Q: What does r²SCAN give for hafnium tantalum niobium nitride (Hf₂Ta₃NbN₆) (#187)?
A: The electronic density of states near the Fermi level (within about 0.4 eV) is 0.262 states/eV per atom.

Task: estimate the RPBE+D3 result for S-site Se (site 1 of 3) in ordered Bi₂S₁.₅Te₁.₅ (#8) (1 out of 9).
Answer: theoretical largest eigenvalue gap in the neighborhood of the Fermi level 0.293 eV and theoretical electronic gap between occupied and empty levels 0.293 eV
In experiments on undoped Bi2S1.5Te1.5 (alloy, R-3m), the band gap is 0.2 eV (ARPES at 10-80 K).

Task: estimate the GGA-PBE result for the (001) facet of magnesium iron oxide (MgFe₂O₃) (#139) (thickness t = 19.3 Å).
Answer: total magnetic moment per atom 1.3 μB/atom

Task: estimate the GGA-PBEsol result for Sb-site Te (next to 4 Ga) in Ga₃Al₃P₄Sb₂ (#25) (1 out of 4).
Answer: substitution energy E_sub 0.4 eV

Q: What does GGA-PBEsol give for the (112̄0) facet of lead cadmium telluride (Pb₃CdTe₄) (#166) (thickness t = 4.5 Å)?
A: The CBM depth below vacuum is 3.8 eV.

Task: estimate the r²SCAN+D3(BJ) result for the (112̄0) facet of copper zinc selenide (CuZnSe₂) (#160) (thickness t = 5.9 Å).
Answer: E_vac − EF 5.9 eV

Q: What does HSE06@PBE give for a sheet of Pb2Sn2SO3?
A: The theoretical bandgap is 2.8 eV.

Task: estimate the GGA-PBEsol result for the (112̄0) facet of Rh-Co compound RhCo (#166) (thickness t = 6.5 Å).
Answer: specific surface energy 2.6 J/m^2

Task: estimate the GGA-PBEsol result for Al-site Zn in GaAlB₃N₅ (#160) (1 out of 4).
Answer: lattice parameter along the a axis 2.782 Å, c-axis length 34.94 Å, average distance from the dopant site to its 4 nearest neighbors 1.902 Å and atomic volume change ΔΩ/Ω0 -0.287 %

Task: estimate the GGA-PBEsol result for Mo-site Nb (site 1 of 3) in ordered MoS₁.₅Se₀.₅ (#187) (1 out of 12) (remark: doubtful: it includes the strain energy of another functional's geometry).
Answer: substitution energy E_sub -0.5 eV

Task: estimate the PET-OMAD-S (machine-learned potential) result for SnSb₂S₂Te₂ (#160) (remark: doubtful: it includes the strain energy of another functional's geometry).
Answer: heat of formation -0.2 eV/atom

Task: estimate the r²SCAN result for the Ba-Mg-Bi compound BaMg₂Bi₂ (#164).
Answer: lattice parameter along the a axis 4.877 Å and c-axis length 8.295 Å
In the lab, BaMg2Bi2 (P-3m1) shows a = 4.86, c = 8.22 Å (Al2CaSi2 type, X-ray diffraction).

Task: estimate the HSE06@PBE result for the (001) facet of K2NiF4-type Ba₂ZrO₄ (thickness t = 6.7 Å).
Answer: CBM depth below vacuum 0.9 eV

Q: What does MACE-MPA-0+D3(BJ) (machine-learned potential) give for Ga₄AsPSb₂ (#6)?
A: The heat of formation is -0.2 eV/atom.

Task: estimate the GGA-PBEsol result for neutral interstitial Au in strontium gold oxide (SrAu₂O₄) (#88) (28 atoms/cell) (remark: doubtful: the moment doesn't fit the electron count, so bands are partly filled on this k-mesh).
Answer: net spin magnetisation per cell 0.786 μ_B and maximum atom-resolved spin moment 0.109 μ_B

Q: What does r²SCAN give for a neutral H interstitial defect in ordered Ta₀.₅Nb₀.₅P (#8) (36 atoms/cell)?
A: The electronic density of states near the Fermi level (within about 0.4 eV) is 0.199 states/eV per atom.